DFT results

Task: estimate the DFT-r2SCAN result for Mn5Pt4Au (P4/mmm) (spins ferromagnetic).
Answer: lattice constant a 2.972 Å, lattice constant c 17.30 Å, density 13.60 g/cm³ and mean distance to the nearest neighbour 2.711 Å

Task: estimate the DFT-r2SCAN result for InGaPAs (Cm, no. 8) (+2% uniaxial strain along [001]).
Answer: lattice constant a 13.55 Å, lattice constant b 4.064 Å, lattice constant c 7.221 Å, density 4.924 g/cm³, mean distance to the nearest neighbour 2.451 Å and shortest distance from In to its first shell of neighbours 2.521 Å

Task: estimate the DFT-r2SCAN result for ScCo3B2 (P6/mmm, no. 191).
Answer: lattice constant a 4.883 Å, lattice constant c 2.918 Å, density 6.707 g/cm³, mean distance to the nearest neighbour 2.161 Å, shortest distance from Co to its first shell of neighbours 2.029 Å and longest distance from Co to its first shell of neighbours 2.029 Å
Measurements on it find a = 4.889 Å (298 K).

Q: What does r2SCAN+rVV10 give for Sn8SiC7 (P3m1, no. 156) (at 2 GPa)?
A: The lattice constant a is 3.173 Å, the lattice constant c is 31.21 Å, the density is 6.478 g/cm³, the mean distance to the nearest neighbour is 2.036 Å and the mean distance from the Sn site to its first shell of neighbours is 2.173 Å.

Task: estimate the DFT-r2SCAN result for Y3BiO7 (Cmcm, no. 63).
Answer: lattice constant a 7.524 Å, lattice constant b 10.65 Å, lattice constant c 7.611 Å, density 6.403 g/cm³ and mean distance to the nearest neighbour 2.163 Å

Q: What does rev-vdW-DF2 give for MgSn5O6 (P4mm, no. 99) (at 3 GPa)?
A: The lattice constant a is 3.838 Å, the lattice constant c is 13.28 Å, the density is 6.059 g/cm³, the mean distance to the nearest neighbour is 2.165 Å, the shortest distance from Sn to its first shell of neighbours is 2.217 Å and the longest distance from Sn to its first shell of neighbours is 2.253 Å.

Task: estimate the DFT-r2SCAN result for Hf5Cd4Al (P4/mmm, no. 123) (+1% biaxial strain in the (001) plane).
Answer: lattice constant a 3.061 Å, lattice constant c 21.79 Å, density 11.13 g/cm³, mean distance to the nearest neighbour 3.021 Å, shortest distance from Al to its first shell of neighbours 2.926 Å and longest distance from Al to its first shell of neighbours 3.061 Å

Task: estimate the DFT-r2SCAN result for Hf2B3C (Imm2).
Answer: lattice constant a 3.044 Å, lattice constant b 7.163 Å, lattice constant c 5.262 Å, density 11.62 g/cm³, mean distance to the nearest neighbour 1.980 Å and shortest distance from B to its first shell of neighbours 1.688 Å

Task: estimate the DFT-HSE06 result for tilasite (CaMgAsO4F).
Answer: lattice constant a 6.728 Å, lattice constant b 8.962 Å, lattice constant c 7.124 Å, density 3.750 g/cm³, mean distance to the nearest neighbour 1.820 Å and β of the conventional cell 113.6 °
As measured, it has a = 6.691, b = 8.958, c = 7.577 Å (powder X-ray diffraction, on the paper's own axes) and a density of 3.77 g/cm³ (tilasite, single crystal).

Q: What does DFT-r2SCAN give for BiNbO4 (Cmc21, no. 36) (-2% uniaxial strain along [010])?
A: The lattice constant a is 3.927 Å, the lattice constant b is 14.79 Å, the lattice constant c is 5.648 Å, the density is 7.408 g/cm³, the mean distance to the nearest neighbour is 2.009 Å and the shortest distance from Nb to its first shell of neighbours is 1.851 Å.
In the lab, unstrained BiNbO4 (phase not stated) shows a density of 7.297 g/cm³ (from XRD lattice parameters).

Task: estimate the DFT-PBEsol result for MgBeMn2Te4 (Cm, no. 8).
Answer: lattice constant a 7.303 Å, lattice constant b 4.280 Å, lattice constant c 14.63 Å, density 4.821 g/cm³, mean distance to the nearest neighbour 2.586 Å and β of the conventional cell 100.1 °

Q: What does DFT-r2SCAN give for Ga2Al4N3As3 (Cm, no. 8)?
A: The lattice constant a is 13.38 Å, the lattice constant b is 3.552 Å, the lattice constant c is 8.436 Å, the density is 4.418 g/cm³, the mean distance to the nearest neighbour is 2.083 Å and the β of the conventional cell is 105.4 °.

Task: estimate the DFT-r2SCAN result for W5MoN6 (P3m1, no. 156) (-2% biaxial strain in the (0001) plane).
Answer: lattice constant a 2.848 Å, lattice constant c 19.44 Å, density 13.37 g/cm³, mean distance to the nearest neighbour 1.999 Å, shortest distance from N to its first shell of neighbours 1.983 Å and longest distance from N to its first shell of neighbours 2.066 Å

Task: estimate the DFT-PBE result for TmFe2Al6Ge3 (P6/mmm, no. 191).
Answer: lattice constant a 7.885 Å and lattice constant c 3.776 Å

Q: What does DFT-PBEsol give for Mg2Ru3O8 (C2/m) (remark: doubtful)?
A: The lattice constant a is 10.69 Å, the lattice constant c is 4.962 Å and the β of the conventional cell is 109.3 °.

Q: What does DFT-r2SCAN give for rock-salt LaN (Fm-3m) (at 6 GPa)?
A: The lattice constant a is 5.232 Å, the density is 7.091 g/cm³, the mean distance to the nearest neighbour is 2.616 Å, the shortest distance from N to its first shell of neighbours is 2.616 Å, the longest distance from N to its first shell of neighbours is 2.616 Å and the change in volume is -4.086 %.
Measurements on LaN (Fm-3m) at ambient pressure find a density of 6.73 g/cm³. Measurements on LaN (NaCl type, Fm-3m) at ambient pressure find a = 5.295 Å.